Computed values

otavite (CCdO3)
functional: optB88-vdW
volume per atom: 12 A^3/atom
expt.: volume = 11.39 Å³/atom (diffraction)